| Compound | Symmetry | Functional | Remark | Result | experimental value |
|---|---|---|---|---|---|
| LiNbRu2 | Fm-3m | anisotropic Eliashberg theory in PBEsol | - | superconducting temperature by anisotropic Eliashberg theory 7.8 K | - |
| orthorhombic LiORb | Cmce | r2SCAN | - | volume 16.3 Å³/atom | LiORb (Pnma): volume = 17.11 Å³/atom (diffraction) |
| orthorhombic B2IrMo2 | Immm | r²SCAN+rVV10 | - | net moment 0.00 μB/atom | - |
| YRu2P2 | I4/mmm | r2SCAN | - | volume 15.6 Å³/atom | - |
| K4H3Cl | Pm-3m | HSE06+D3 | - | net moment 0.00 μB/atom | - |
| cerussite (CO3Pb) | - | r2SCAN | without LO-TO splitting | top optical phonon 1493 cm-1 | highest zone-centre phonon = 1477 cm⁻¹ (298 K, Raman spectroscopy) |
| CdGaSbS | R3m | r²SCAN, of the electrons alone, at long wavelengths | - | birefringence 0.240; refractive index 3.030 | - |
| rhombohedral AgCsO6Ta2 | R3m | r2SCAN | without LO-TO splitting | top optical phonon 876 cm-1 | - |
| orthorhombic BaBiSn2 | Cmcm | r2SCAN | - | volume 33.9 Å³/atom | - |
| trigonal AsCl3P2Si3 | P31m | r2SCAN | - | density 2.47 g/cm³; energy above competing phases 26 meV/atom; cohesive energy 3.73 eV/atom | - |
| tetragonal Cl4Cu3 | I-42m | B3LYP | - | energy of formation -0.67 eV/atom | - |
| cubic CoCs2F6Na | Fm-3m | HSE06 | - | theoretical least direct gap 4.19 eV | - |